Compound; Space group; Case; Functional; Theoretical lowest direct bandgap [eV]; observed
At6F3LaSc2; Cm; -; HSE06+D3(BJ); 2.151; -
rhombohedral BS; -; -; HSE06; 4.313; -
O2Te; Fdd2; (001) biaxial strain, ε∥ = +3%, ε⊥ = 0; rVV10; 3.583; unstrained O2Te (alpha-O2Te (paratellurite), P41212): smallest direct gap = 3.79 eV (powder, diffuse reflectance spectroscopy)
Br2IK; R-3m; -; rSCAN; 2.179; -
ordered Ga0.5Al0.5N; R-3m; -; B1WC; 3.854; -
HHgI; P1; -; LDA; 1.572; -
ordered W0.5Mo0.5Se2; R3m; -; rVV10; 1.198; W0.5Mo0.5Se2 (alloy, P63/mmc): smallest direct gap = 1.56 eV (optical absorption at room temperature)
Ag2K2S4Th; C2/m; -; revTPSS; 1.613; -